{"compound": "titanite-type CaGe2O5", "space_group": "C2/c", "system": "Au substituting for Ge (4-fold site), 1 in 8", "method": "WC", "total spin moment ms of the cell [Bohr magnetons]": 0.999, "maximum local spin moment [Bohr magnetons]": 0.262}
{"compound": "Mn2Ag2AlS6", "space_group": "C2/m", "system": "(010) surface, 10.1 Å film", "method": "LDA", "remark": "doubtful: it includes the strain energy of another functional's geometry", "surface formation energy [J/m^2]": 0.7}
{"compound": "Ba3Ge4", "space_group": "Immm", "system": "(100) surface, 8.5 Å film", "method": "HSE06", "remark": "doubtful: it includes the strain energy of another functional's geometry", "surface formation energy [J/m^2]": 0.4}
{"compound": "B2 CoAl", "system": "silicon atom occupying an aluminum lattice site (Si_Al), 1/16 substitution", "method": "HSE06", "substitution energy [eV]": 0.5}
{"compound": "VGa₂", "space_group": "Fddd", "method": "mBEEF", "remark": "doubtful: it includes the strain energy of another functional's geometry", "formation enthalpy [eV atom⁻¹]": -0.1}
{"compound": "BaSrCu₂Si₂(112̄0) surface", "space_group": "P3̄m1", "system": "6.1 Å thick layer", "method": "SG4", "work function φ [eV]": 2.8}
{"compound": "orthorhombic MgSiN₂", "space_group": "Pna2₁", "system": "manganese atom occupying a magnesium lattice site (Mn_Mg), 1/8 substitution", "method": "TPSS", "calculated largest energy gap near the Fermi level [eV]": 2.305, "calculated occupied-unoccupied gap [eV]": 2.305, "expt.": "undoped MgSiN2 (wurtzite-type superstructure, orthorhombic, Pna21): band gap 5.6 eV (powder, X-ray absorption and emission spectroscopy)"}
{"compound": "Fe₂Co₃", "system": "(0001) slab, around 8 Å thick, {111} surface in the parent cubic setting, substitutional Ni on the outermost Co sites", "method": "PBEsol", "work function φ [eV]": 4.5}
{"compound": "Au₂SiTe₄", "system": "(101) slab, slab thickness of about 10 Å, indexed in the ordered cell, Te atoms nearest the surface replaced with S", "method": "MVS", "work function φ [eV]": 5.6}
{"compound": "Ag₂CdGeSe₃Te(010) surface", "space_group": "Cm", "system": "16.8 Å thick layer", "method": "PET-OMAD-S (machine-learned potential)", "surface formation energy [J/m^2]": 0.3}
{"compound": "Ba2CuZn", "space_group": "Amm2", "method": "HSE06", "remark": "doubtful: it includes the strain energy of another functional's geometry", "formation enthalpy [eV atom⁻¹]": -0.1}
{"compound": "Mo", "system": "(001) film, about 8 Å thick, with Fe for the outermost Mo", "method": "r2SCAN", "maximum local spin moment [Bohr magnetons]": 2.885}
{"compound": "Mg₃BN₃", "space_group": "P4/mmm", "system": "iron atom occupying a boron lattice site (Fe_B), 1/8 substitution", "method": "r2SCAN", "remark": "doubtful", "total spin moment ms of the cell [Bohr magnetons]": 1}
{"compound": "PtNi₂CuAl₄", "space_group": "P4mm", "method": "r2SCAN+rVV10", "formation enthalpy [eV atom⁻¹]": -0.6}
{"compound": "Mg₄La₂PtAg(110) surface", "space_group": "Amm2", "system": "3.9 Å thick layer", "method": "vdW-DF2", "average DOS within approximately ±0.2 eV of the Fermi level [states/eV per atom]": 0.914}
{"compound": "Ir₂Co₂NiAl₅", "space_group": "P2/m", "method": "r2SCAN", "V/N [Å³/atom]": 12}
{"compound": "La6In2N", "space_group": "Fm-3m", "system": "(111) surface, 17.5 Å film", "method": "LDA", "work function φ [eV]": 3.3}
{"compound": "Sc₂HfPd₃Ge₃", "space_group": "Amm2", "system": "neutral antisite scandium on the palladium sublattice (Sc_Pd) (4-fold site), cell size N_atoms = 36", "method": "HISS", "average DOS within approximately ±0.4 eV of the Fermi level [states/eV per atom]": 0.332}
{"compound": "CoNi₇", "space_group": "Fm3̄m", "method": "PBEsol+DMFT", "maximum PM-phase persistent d-shell moment [Bohr magnetons]": 1.372, "largest equal-time local magnetic moment of any d shell [Bohr magnetons]": 1.790}
{"compound": "Fe₂Pt₉Ag", "space_group": "P4/mmm", "method": "PBEsol", "unit cell dimension a [angstrom]": 3.886, "lattice constant c [angstrom]": 11.64}
{"compound": "Sr₂CdTeO₆(010) surface", "space_group": "C2/m", "system": "11.5 Å thick layer", "method": "PBEsol", "surface formation energy [J/m^2]": 1.0}
{"compound": "Pd₈AuSn₂(001) surface", "space_group": "Immm", "system": "12.0 Å thick layer", "method": "r2SCAN+rVV10", "average DOS within approximately ±0.2 eV of the Fermi level [states/eV per atom]": 0.445}
{"compound": "TaPt2SSe5", "space_group": "Cm", "system": "neutral Pt vacancy (next to 1 S and 5 Se), 36-atom cell", "method": "BEEF-vdW", "average DOS within approximately ±0.4 eV of the Fermi level [states/eV per atom]": 0.300}
{"compound": "TaSi₂", "space_group": "P3₂12", "method": "optPBE-vdW", "average DOS within approximately ±0.4 eV of the Fermi level [states/eV per atom]": 0.299}
{"compound": "SrScAs", "space_group": "P4/nmm", "method": "PBEsol", "average DOS within approximately ±0.2 eV of the Fermi level [states/eV per atom]": 0.860}
{"compound": "Pd4AuZn5", "space_group": "P4/mmm", "system": "neutral Zn vacancy (site 1 of 3), 40-atom cell", "method": "PBEsol", "average DOS within approximately ±0.4 eV of the Fermi level [states/eV per atom]": 0.261}
{"compound": "Ba2SiTe4", "space_group": "Ama2", "method": "HSE06", "remark": "doubtful: it includes the strain energy of another functional's geometry", "formation enthalpy [eV atom⁻¹]": -1.2}
{"compound": "SrAg2Al5", "space_group": "Immm", "system": "Au substituting for Ag, 1 in 8", "method": "HSE06", "substitution energy [eV]": -1.1}
{"compound": "AlB2-type MgB₂", "system": "zinc atom occupying a magnesium lattice site (Zn_Mg), 1/24 substitution", "method": "SevenNet-l3i5 (machine-learned potential)", "substitution energy [eV]": 1.0}
{"compound": "Cu₁₃Zn₃", "space_group": "P6̄m2", "method": "HISS", "average DOS within approximately ±0.4 eV of the Fermi level [states/eV per atom]": 0.197}
{"compound": "Ta₂Nb₃Te₄", "space_group": "Cm", "method": "MACE-MPA-0 (machine-learned potential)", "remark": "doubtful: the cell and its end members may not have kept one structure", "ΔH_mix relative to Nb₅Te₄ (I4/m) and Ta₅Te₄ (I4/m) [meV/atom]": 10.99}
{"compound": "NiZnAl₄(110) surface", "space_group": "I4₁/amd", "system": "6.1 Å thick layer", "method": "r2SCAN", "surface formation energy [J/m^2]": 1.4}